Simulation summary

crystal, space group, case, theory, remark, result, observed
ZrCoH3, "Cmcm, #63", "spin-polarized, FM", DFT-PBEsol, -, net moment 0.07 μB/atom, -
LaMn3Si2, "P6/mmm, #191", at the lattice parameters of LaOs3Si2, DFT-PBEsol, -, mean distance to the nearest neighbour 2.584 Å; mean distance from the Mn site to its 8 nearest neighbours 2.621 Å, -
BiSbSeTe2, "P2_1/m, #11", -, PBE+D3(BJ), -, volume 30.8 Å³/atom, -
K3As5O9, P31m, -, DFT-PBE, -, volume 21.6 Å³/atom, -
spinel Mn2GaO4, -, -, PBE+U, -, lattice constant a 8.621 Å, -
Ag9Au5, "P3m1, #156", -, PET-OMAD-S (machine-learned potential), without LO-TO splitting, top optical phonon 170 cm-1, -
Sc2AlN3, "Immm, #71", -, MS2, -, hole mass (harmonic mean over directions) 0.416 m_e, -
Ag6GeCrS8, "Pm, #6", "biaxial ε∥ = +1%, (010) plane", DFT-PBEsol, -, volume 21.2 Å³/atom, -
ordered GeS0.5Se0.5, "R-3m, #166", -, DFT (LDA), -, energy of formation -0.35 eV/atom, -
WReS2Te2, "P3m1, #156", -, optB86b-vdW, -, volume 21.3 Å³/atom, -
Pd2SbHg, Fm-3m, -, DFT (LDA), without LO-TO splitting, top optical phonon 123 cm-1, -
ordered Sn0.125Si0.875, "P-43m, #215", "biaxial ε∥ = +1%, (001) plane", GW (G0W0@PBE), -, theoretical band gap 0.56 eV, -
Hf3Ge2, "P4/mbm, #127", under uniaxial strain of +1.2% in the [110] direction, DFT-PBE, -, theoretical band gap 0.00 eV, "unstrained Hf3Ge2 (P4/mbm): band gap 0 eV (metallic, no gap)"
β-Sn, -, "+3% (001) biaxial strain, out-of-plane dimension fixed", DFT-PBE, -, theoretical band gap 0.00 eV, "unstrained Sn (I41/amd): band gap 0 eV (a metal, no gap)"
CuZn2GaS4, I-42m, -1% uniaxial strain along [001], PET-MAD-S 1.6+D3(BJ) (machine-learned potential), -, volume 18.8 Å³/atom, "unstrained CuZn2GaS4 (I-42m): volume 19.03 Å³/atom (299 K, diffraction)"
orthorhombic BaTiO3, -, at p = 10 GPa, GW (G0W0@PBE), -, theoretical smallest direct gap 3.283 eV, "BaTiO3 (tetragonal, P4mm) at ambient pressure: smallest direct gap 3.05 eV (single crystal, 298 K, from k^2 extrapolation, optical absorption edge)"